Calculated properties

Measurements on NaF (Fm-3m) find a C44 of 28.4 GPa (300 K, ultrasonic pulse-echo), a Poisson's ratio of 0.24 (single crystal, 300 K, isotropic average of handbook single-crystal elastic constants), a longitudinal speed of sound of 5.663 km/s (NaCl structure, polycrystal, derived from elastic constants and density, VRH average), a transverse speed of sound of 3.34 km/s (rock salt, polycrystal) and a Debye temperature of 491 K. With PBEsol, we obtain for B1 sodium fluoride an elastic modulus C44 of 26.87 GPa, a ν (Hill average) of 0.234, a longitudinal wave velocity of the polycrystalline aggregate of 5.728 km s⁻¹, a polycrystalline transverse sound velocity of 3.374 km s⁻¹ and a Debye temperature from elastic wave velocities of 481.1 K.
As measured, Re (P63/mmc) at ambient pressure has a volume of 14.71 Å³/atom (diffraction). With EAM (force field), we obtain for hcp rhenium (at p = 4 GPa) a volume per atom of 14.6 Å3/atom.